1. Ba2S3 in I41md: PBE unit cell dimension a 6.099 Å, lattice parameter c 16.14 Å, mass density 4.104 g/cm3, average nearest-neighbor distance 2.728 Å; vs experimental value: a = 6.112, c = 15.95 Å (single crystal, X-ray diffraction), density 4.13 g/cm³ (single crystal, X-ray density, X-ray diffraction)
2. Ba₃ZrTi₂O₉ in No. 99, under 15 GPa: PBEsol unit cell dimension a 3.960 Å, lattice parameter c 11.79 Å, mass density 6.674 g/cm3, average nearest-neighbor distance 2.108 Å, shortest O–neighbor distance in the first coordination shell 1.896 Å, maximum distance from O to its first-shell neighbors 2.078 Å
3. MnFeCo2Ni4 in Pmm2, +1% uniaxial strain along [001]: PBEsol unit cell dimension a 3.464 Å, b 3.480 Å, lattice parameter c 7.061 Å, mass density 9.041 g/cm3, average nearest-neighbor distance 2.451 Å, shortest Co–neighbor distance in the first coordination shell 2.450 Å
4. KYSn₂O₆ in No. 121: PBEsol unit cell dimension a 5.556 Å, lattice parameter c 8.222 Å, mass density 6.038 g/cm3, average nearest-neighbor distance 2.145 Å
5. WC-type NbN in No. 187: PBEsol unit cell dimension a 2.934 Å, lattice parameter c 2.856 Å, mass density 8.340 g/cm3, average nearest-neighbor distance 2.215 Å, shortest N–neighbor distance in the first coordination shell 2.215 Å, maximum distance from N to its first-shell neighbors 2.215 Å; vs experimental value: a = 2.95, c = 2.772 Å (WC type, N-deficient, NbN0.80-NbN0.90); NbN (cubic, Fm-3m): density 8.36 g/cm³ (theoretical density)
6. Au₅Bi in No. 155, under uniaxial strain of +0.8% in the [11̄00] direction: PBE unit cell dimension a 5.500 Å, lattice parameter c 13.91 Å, mass density 16.47 g/cm3, average nearest-neighbor distance 2.902 Å, shortest Au–neighbor distance in the first coordination shell 2.880 Å, maximum distance from Au to its first-shell neighbors 3.339 Å
7. GeHfCSn in No. 160, under 1 GPa: PBEsol unit cell dimension a 3.655 Å, lattice parameter c 20.92 Å, mass density 7.859 g/cm3, average nearest-neighbor distance 2.292 Å
8. MgLaLuO₄ in No. 107, under 6 GPa: PBEsol unit cell dimension a 3.757 Å, lattice parameter c 11.86 Å, mass density 7.980 g/cm3, average nearest-neighbor distance 2.029 Å, shortest O–neighbor distance in the first coordination shell 1.880 Å, maximum distance from O to its first-shell neighbors 2.236 Å
9. ordered AlAs₀.₇₅Sb₀.₂₅ in No. 160, under 2 GPa: PBE unit cell dimension a 4.098 Å, lattice parameter c 40.24 Å, mass density 3.868 g/cm3, average nearest-neighbor distance 2.481 Å, shortest As–neighbor distance in the first coordination shell 2.457 Å, maximum distance from As to its first-shell neighbors 2.491 Å
10. InGaNAs in P3m1, -1% biaxial strain in the (11-20) plane: r2SCAN unit cell dimension a 3.746 Å, lattice parameter c 6.118 Å, mass density 6.056 g/cm3, average nearest-neighbor distance 2.128 Å, shortest As–neighbor distance in the first coordination shell 2.373 Å, maximum distance from As to its first-shell neighbors 2.622 Å
11. hexagonal La₂O₃ in No. 164, ε_biax = +2.25% in the (0001) plane: PBEsol unit cell dimension a 3.992 Å, lattice parameter c 5.858 Å, mass density 6.690 g/cm3, average nearest-neighbor distance 2.448 Å, shortest La–neighbor distance in the first coordination shell 2.381 Å, maximum distance from La to its first-shell neighbors 2.712 Å; vs experimental value: unstrained La2O3 (P-3m1): density 6.51 g/cm³ (approximate); unstrained La2O3 (hexagonal A-type, P-3m1): a = 3.938, c = 6.128 Å
12. Hg6S2SeTe3 in Cm, -1% biaxial strain in the (001) plane: LDA unit cell dimension a 16.01 Å, b 4.331 Å, lattice parameter c 10.53 Å, mass density 8.167 g/cm3, average nearest-neighbor distance 2.608 Å, shortest Se–neighbor distance in the first coordination shell 2.625 Å
13. BaSrCuO₃ in No. 44, ε_biax = -1.5% in the (001) plane: PBEsol unit cell dimension a 3.606 Å, b 3.968 Å, lattice parameter c 12.88 Å, mass density 6.064 g/cm3, average nearest-neighbor distance 2.155 Å, shortest O–neighbor distance in the first coordination shell 1.912 Å
14. TaNbO5 in P2/m, +2.25% biaxial strain in the (001) plane: PBE unit cell dimension a 5.885 Å, b 3.682 Å, lattice parameter c 11.97 Å, mass density 4.533 g/cm3, average nearest-neighbor distance 1.867 Å, shortest O–neighbor distance in the first coordination shell 1.808 Å
15. hexagonal Na₃Bi in No. 194: PBE unit cell dimension a 5.472 Å, lattice parameter c 9.732 Å, mass density 3.658 g/cm3, average nearest-neighbor distance 3.197 Å; vs experimental value: a = 5.459 Å (Na3As type), density 3.7 g/cm³ (hexagonal, calculated density)
16. WP₂ in No. 36, ε_biax = -2.4% in the (001) plane: PBE unit cell dimension a 3.112 Å, b 10.94 Å, lattice parameter c 5.092 Å, mass density 9.415 g/cm3, average nearest-neighbor distance 2.258 Å, shortest W–neighbor distance in the first coordination shell 2.455 Å; vs experimental value: WP2 (Cmc21): a = 3.168, b = 11.165, c = 4.975 Å (295 K, X-ray diffraction, on the paper's own axes); unstrained WP2 (MoP2 type, Cmc21): density 9.17 g/cm³
17. CaCu5-type SrCu₅: PBEsol unit cell dimension a 5.158 Å, lattice parameter c 3.963 Å, mass density 7.372 g/cm3, average nearest-neighbor distance 2.562 Å; vs experimental value: a = 5.261, c = 4.058 Å (diffraction)
18. SnSi₅C₆ in No. 6, ε_biax = -0.75% in the (001) plane: PBEsol unit cell dimension a 5.442 Å, b 3.138 Å, lattice parameter c 7.767 Å, mass density 4.147 g/cm3, average nearest-neighbor distance 1.893 Å, shortest C–neighbor distance in the first coordination shell 1.828 Å
19. HfW₂MoN₄ in No. 187: PBEsol unit cell dimension a 2.873 Å, lattice parameter c 11.55 Å, mass density 14.04 g/cm3, average nearest-neighbor distance 2.170 Å, shortest Hf–neighbor distance in the first coordination shell 2.266 Å, maximum distance from Hf to its first-shell neighbors 2.266 Å
20. Co2PtPd in Cmmm, spins ferromagnetic: PBE unit cell dimension a 5.365 Å, b 7.448 Å, lattice parameter c 2.680 Å, mass density 13.01 g/cm3, average nearest-neighbor distance 2.657 Å
21. Sr2TiNbO6 in I4/m, -3% biaxial strain in the (001) plane: PBEsol unit cell dimension a 5.412 Å, lattice parameter c 8.117 Å, mass density 5.756 g/cm3, average nearest-neighbor distance 2.077 Å, shortest Ti–neighbor distance in the first coordination shell 1.926 Å, maximum distance from Ti to its first-shell neighbors 2.025 Å
22. ordered Hf₀.₇₅Ti₀.₂₅Si₂ in No. 21, ε_biax = +1% in the (001) plane: PBE unit cell dimension a 8.631 Å, b 8.926 Å, lattice parameter c 4.979 Å, mass density 6.997 g/cm3, average nearest-neighbor distance 2.625 Å, shortest Hf–neighbor distance in the first coordination shell 2.674 Å
23. In3As2Sb in P1, +0.75% biaxial strain in the (010) plane: r2SCAN unit cell dimension a 4.405 Å, b 7.730 Å, lattice parameter c 11.79 Å, mass density 5.502 g/cm3, average nearest-neighbor distance 2.687 Å, shortest In–neighbor distance in the first coordination shell 2.650 Å
24. Ni₂AuSn in No. 225: PBEsol unit cell dimension a 6.113 Å, mass density 12.59 g/cm3, average nearest-neighbor distance 2.647 Å
25. LaBiAl₂O₆ in No. 121: PBEsol unit cell dimension a 5.311 Å, lattice parameter c 7.610 Å, mass density 7.702 g/cm3, average nearest-neighbor distance 2.016 Å
26. zinc-blende AlAs in F-43m, at 3 GPa: PBEsol unit cell dimension a 5.609 Å, mass density 3.835 g/cm3, average nearest-neighbor distance 2.429 Å, shortest As–neighbor distance in the first coordination shell 2.429 Å, maximum distance from As to its first-shell neighbors 2.429 Å, (V − V0)/V0 -3.746 %; vs experimental value: AlAs (cubic, F-43m) at ambient pressure: a = 5.661 Å (300 K); AlAs (zincblende, F-43m) at ambient pressure: density 3.76 g/cm³ (calculated from lattice parameter)
27. Ni₃In₂VO₈ in No. 166: PBE+U unit cell dimension a 6.133 Å, lattice parameter c 15.12 Å
28. Mg₄PdZn in No. 12, under uniaxial strain of +1% in the [010] direction: PBE unit cell dimension a 10.62 Å, b 3.355 Å, lattice parameter c 6.650 Å, mass density 3.975 g/cm3, average nearest-neighbor distance 2.774 Å, shortest Pd–neighbor distance in the first coordination shell 2.758 Å
29. TaWS₂Se₂ in No. 187, under uniaxial strain of +0.8% in the [112̄0] direction: PBE+D3(BJ) unit cell dimension a 3.284 Å, lattice parameter c 12.40 Å, mass density 8.365 g/cm3, average nearest-neighbor distance 2.499 Å, shortest S–neighbor distance in the first coordination shell 2.433 Å, maximum distance from S to its first-shell neighbors 2.442 Å
30. NaFeF₃ in No. 63, ε_biax = +1% in the (010) plane: PBE unit cell dimension a 3.178 Å, b 10.33 Å, lattice parameter c 7.550 Å, mass density 3.638 g/cm3, average nearest-neighbor distance 2.146 Å, shortest Na–neighbor distance in the first coordination shell 2.334 Å; vs experimental value: NaFeF3 (Cmcm): a = 3.138, b = 10.209, c = 7.459 Å (on the paper's own axes)
31. ordered Ge₀.₅Si₀.₅O₂ in No. 20, under uniaxial strain of -1% in the [001] direction: PBEsol unit cell dimension a 7.049 Å, b 7.052 Å, lattice parameter c 6.927 Å, mass density 3.177 g/cm3, average nearest-neighbor distance 1.660 Å, shortest Ge–neighbor distance in the first coordination shell 1.759 Å
32. Au₃CuSn₄ in No. 12, ε_biax = -1% in the (001) plane: PBE unit cell dimension a 13.17 Å, b 4.341 Å, lattice parameter c 7.596 Å, mass density 10.41 g/cm3, average nearest-neighbor distance 2.750 Å, shortest Cu–neighbor distance in the first coordination shell 2.632 Å